First-principles data

- tetragonal YPd3P [I4mm]: LDA volume 16 Å³/atom
- trigonal Cd6S2SeTe3 [P3m1]: GGA-PBEsol elastic constant C44 12.50 GPa, Poisson's ratio (Hill average) 0.361, longitudinal speed of sound in a polycrystal 3.453 km/s, transverse speed of sound in a polycrystal 1.609 km/s, elastic Debye temperature 174.0 K
- cubic MgScRuCu [F-43m]: HSE12s calculated band gap 0.0 eV
- rhombohedral Y2InS [R-3m], on the lattice of Sc2InS: r2SCAN+rVV10 (remark: doubtful) mean Fermi velocity 4.877 10⁵ m/s
- trigonal In2GaSb3 [P3m1]: HSE volume 33 Å³/atom
- tetragonal Ag2AuIn [P4/mmm]: HSE elastic constant C13 81.04 GPa, elastic constant C33 110.5 GPa, elastic constant C44 32.18 GPa, Poisson's ratio (Hill average) 0.410
- tetragonal In4BP5 [I-4m2]: r2SCAN+rVV10 (remark: doubtful: it includes the strain energy of another functional's geometry) formation energy -0.1 eV/atom
- Zn8S3Se5 [R3m]: r²SCAN (remark: without LO-TO splitting) highest zone-center phonon 331 cm-1
- tetragonal Y4Au3Li [P4/mmm]: vdW-DF3-opt1 volume 23 Å³/atom
- hexagonal FeGe [P6/mmm], -2.4% uniaxial strain along [1-100]: WC magnetic moment 0.7 μB/atom [lab value: unstrained FeGe (cubic B20, P213): saturation moment per atom 0.5 μB]
- cubic CoSnSi [F-43m]: LDA formation energy -0.2 eV/atom
- hexagonal Ti4AlC2S [P-6m2]: r²SCAN lattice constant a 3.129 Å, lattice constant c 12.45 Å, density 4.319 g/cm³, mean distance to the nearest neighbour 2.268 Å
- trigonal Hf3S3Se2Te [P3m1]: optPBE-vdW density of states within about 0.2 eV of the Fermi level 0.198 states/eV per atom
- orthorhombic Hf2VCN2 [Imm2]: HISS (remark: not the ground state; doubtful) calculated band gap 0.0 eV
- trigonal BaZrAs2O8 [P-3]: r²SCAN (remark: doubtful) hole mass (harmonic mean over directions) 2.187 m_e
- orthorhombic KSnH [Ama2], -1% biaxial strain in the (001) plane: HSE volume 28 Å³/atom
- L12 FePt3 [Pm-3m], +1.6% biaxial strain in the (001) plane: GGA-PBEsol (remark: not the ground state) density of states within about 0.2 eV of the Fermi level 1.168 states/eV per atom, mean Fermi velocity 3.050 10⁵ m/s, spin polarisation near the Fermi level -40.25 %, largest spin moment on one atom 3.285 μB, energy relative to the unstrained cell 6.999 meV/atom, mean in-plane stress, positive in tension 4.618 GPa [lab value: unstrained FePt3 (Pm-3m): ordered moment 3.3 μB (for Fe)]
- monoclinic RbNaZnS2 [C2/c], +3.6% shear strain between [010] and [100]: GGA-PBEsol lowest optical phonon at the zone centre (negative if imaginary) 41.72 cm⁻¹, mean electronic relative permittivity 4.119, long-wavelength refractive index (mean over directions) 2.030
- cubic V2MoFe [F-43m]: mBEEF (remark: doubtful) density of states within about 0.2 eV of the Fermi level 0.758 states/eV per atom, mean Fermi velocity 3.731 10⁵ m/s, spin polarisation near the Fermi level 15.29 %, largest spin moment on one atom 2.386 μB
- trigonal CV2 [P-3m1], -1.2% uniaxial strain along [11-20]: r²SCAN density of states within about 0.2 eV of the Fermi level 0.408 states/eV per atom, energy relative to the unstrained cell 1.800 meV/atom, uniaxial stress, positive in tension -4.564 GPa
- orthorhombic In2GaAl3Sb6 [C222]: BEEF-vdW electron effective mass 0.04 m_e
- rhombohedral CaSc2TiO6 [R-3]: r²SCAN formation energy -3.6 eV/atom
- orthorhombic CsSnBr3: PET-OMat-S (machine-learned potential) lowest optical phonon at the zone centre (negative if imaginary) -25.26 cm⁻¹
- orthorhombic InBiS3 [Cmc21]: MACE-MPA-0+D3(BJ) (machine-learned potential) formation energy -0.5 eV/atom